Simulation summary

r²SCAN run on Pd8P [Cmmm, orthorhombic], (100) facet finished: WF = 4.89 eV
rev-vdW-DF2 run on Zr2BI2 [R-3m] finished: cell volume per atom = 23.9 Å³ per atom
r²SCAN run on YCu2InP2 [P-3m1, trigonal], (0001) facet finished: specific surface energy = 0.21 J/m²
HSE run on BaSrTi2O6 [R3m, rhombohedral] finished: calculated direct band gap = 3.73 eV; vs expt.: BaSrTi2O6 (alloy, Pm-3m): smallest direct gap 3.96 eV (film, optical transmittance)